{"compound": "Hf2ZrSnO8", "space_group": "P-42m", "method": "HSE06", "calculated minimum direct band gap [eV]": 5.759, "median of the energy distribution of optical transitions [eV]": 10.37}
{"compound": "C13H10N4Te5", "space_group": "C2, no. 5", "method": "RS-DDH", "calculated minimum direct band gap [eV]": 2.620}
{"compound": "CaSrRb2AsP", "space_group": "Pm, no. 6", "system": "+1.5% uniaxial strain along [100]", "method": "PBE0", "calculated minimum direct band gap [eV]": 2.594}
{"compound": "C5H6N2O5", "space_group": "P-1, no. 2", "system": "at 6 GPa", "method": "PBEsol+D3(BJ)", "calculated minimum direct band gap [eV]": 2.500}
{"compound": "Sn2Ge2SeTe3", "space_group": "Pm, no. 6", "system": "+0.8% uniaxial strain along [010]", "method": "r2SCAN0", "calculated minimum direct band gap [eV]": 1.587}
{"compound": "TeSO4", "space_group": "C2/c, no. 15", "system": "at 8 GPa", "method": "HSE06+D3", "calculated minimum direct band gap [eV]": 3.950}
{"compound": "pyrite-type SiN2", "system": "+2.4% biaxial strain in the (001) plane", "method": "DD-PBE0", "calculated minimum direct band gap [eV]": 7.230}
{"compound": "ZnPb4S3Se2", "space_group": "I4mm, no. 107", "method": "r2SCAN", "calculated minimum direct band gap [eV]": 1.233}
{"compound": "NaK2NF6", "space_group": "Fm-3m, no. 225", "method": "GW (G0W0 from PBE)", "calculated minimum direct band gap [eV]": 5.854}
{"compound": "CdZn4S2Se3", "space_group": "Imm2", "system": "-3% biaxial strain in the (100) plane, other dimensions held", "method": "PBEsol", "calculated minimum direct band gap [eV]": 1.366}
{"compound": "Pb2Zn2KRb3", "space_group": "Pm, no. 6", "system": "-0.75% biaxial strain in the (001) plane", "method": "HSE06", "calculated minimum direct band gap [eV]": 0.740}
{"compound": "YLa7O12", "space_group": "Pm, no. 6", "system": "+1.6% biaxial strain in the (001) plane, other dimensions held", "method": "HSE06", "calculated minimum direct band gap [eV]": 4.245, "strain energy per atom [meV per atom]": 5.342, "mean in-plane stress (negative in compression) [GPa]": 3.517}
{"compound": "Al2Ga3P4As", "space_group": "R3m, no. 160", "system": "+1.5% biaxial strain in the (0001) plane", "method": "MS1", "calculated minimum direct band gap [eV]": 1.704}
{"compound": "hexagonal GaP", "system": "+2.25% shear strain between [1-100] and [11-20]", "method": "LMBJ", "calculated minimum direct band gap [eV]": 2.158, "experiment": "GaP (wurtzite, P63mc): band gap = 2.13 eV (nanostructure, 4 K)"}
{"compound": "InGa7Se5S3", "space_group": "P3m1", "system": "at 1.5 GPa", "method": "HSE06+D3", "calculated minimum direct band gap [eV]": 1.881}
{"compound": "SnBeNa2P2", "space_group": "P3m1, no. 156", "system": "on the lattice of Na2BeGeP2", "method": "PBEsol", "calculated minimum direct band gap [eV]": 1.391}
{"compound": "SnGe3", "space_group": "I-42d, no. 122", "method": "HSE06", "remark": "doubtful", "calculated minimum direct band gap [eV]": 0.273}
{"compound": "Br", "space_group": "Fmmm, no. 69", "method": "HSE06+D3", "calculated minimum direct band gap [eV]": 1.802}
{"compound": "C14H30Cl2N4O8", "space_group": "P1, no. 1", "system": "at 1 GPa", "method": "rVV10", "calculated minimum direct band gap [eV]": 4.500}
{"compound": "monoclinic AgCNS", "system": "+3% uniaxial strain along [100]", "method": "evGW0@r2SCAN", "calculated minimum direct band gap [eV]": 4.248}
{"compound": "calcite-type FeBO3", "system": "+2% uniaxial strain along [0001], other dimensions held", "method": "r2SCAN+rVV10", "calculated minimum direct band gap [eV]": 1.637}
{"compound": "Sr4Hf3O10", "space_group": "I4/mmm", "system": "+1% biaxial strain in the (110) plane, other dimensions held", "method": "HSE06", "calculated minimum direct band gap [eV]": 5.553}
{"compound": "TaScCa2O6", "space_group": "Fm-3m, no. 225", "method": "WC", "calculated minimum direct band gap [eV]": 3.164}
{"compound": "HfTiPtS6", "space_group": "Cm", "system": "on the lattice of HfZrPtS6", "method": "HSE06", "calculated minimum direct band gap [eV]": 1.549}